DFT results

When intermetallic Ti₂PtAl in No. 156 is calculated with r²SCAN+SOC, the calculated band gap is 0.00 eV.
Measurements on unstrained MgO (Fm-3m) find a band gap of 7.8 eV. When MgO in Fm-3m (+2.25% shear strain between [001] and [110]) is calculated with GW (G0W0@PBE), the calculated Eg (direct) is 7.063 eV.
When NbWCN in P3m1 is calculated with PBEsol (remark: doubtful), the intrinsic resistivity at 300 K is 22.9 μΩ-cm.
We ran LDA on fluorite-type PtSn2 in Fm-3m (+3% uniaxial strain along [111], other dimensions held) and found that its average DOS within approximately ±0.2 eV of the Fermi level is 0.368 states/eV per atom and its average vF is 8.669 10⁵ m/s.